monoclinic ordered InTe0.25Se0.25S0.5 in Pm by HSE06@PBE → calculated smallest direct gap 1.225 eV
orthorhombic O2Si in Pna21, (100) facet, 5.1-Å-thick slab by GGA-PBEsol → calculated smallest direct gap 5.652 eV [measured: bulk O2Si (P42/mnm): optical gap = 8.75 eV (single crystal, 290 K, optical absorption threshold)]
orthorhombic HfS4Sn in Imma, (110) facet, 5.2-Å-thick slab by PBE0@PBE → calculated smallest direct gap 3.028 eV
rock-salt HRb, (110) facet, 8.4-Å-thick slab by HSE06@PBE → calculated smallest direct gap 3.550 eV [measured: bulk HRb (Fm-3m): band gap = 4.91 eV (powder, optical transmission)]
chalcopyrite As2GeZn, (110) facet, 10.2-Å-thick slab by optB86b-vdW → calculated smallest direct gap 0.611 eV [measured: bulk As2GeZn (I-42d): band gap = 1.16 eV (thermal gap, extrapolated to 0 K, conductivity)]
monoclinic ordered MoS1.5Se0.5 in Cm, 2D slab, 2 layers thick by HSE06@PBE → calculated smallest direct gap 1.821 eV
GaInAsSb in R3m, (11-20) surface, 8.8 Å film by GGA-PBE → calculated smallest direct gap 0.712 eV
Ga3AlP3As in Cm, (010) surface, 9.8 Å film by HSE06@PBE → calculated smallest direct gap 2.056 eV
monoclinic ordered Hf0.5Zr0.5S2 in C2/m by HSE06@PBE → calculated smallest direct gap 1.912 eV
Cd2SSe in Pmn21, (100) surface, 6.3 Å film by HSE06@PBE → calculated smallest direct gap 2.807 eV
anatase TiO2 in I41/amd by GLLB-SC → calculated smallest direct gap 4.493 eV [measured: smallest direct gap = 3.98 eV (anatase, experiment quoted from earlier work)]
rhombohedral ordered Mg0.5Cd0.5S in R3m, (11-20) facet, 8.1-Å-thick slab by HSE06@PBE → calculated smallest direct gap 3.362 eV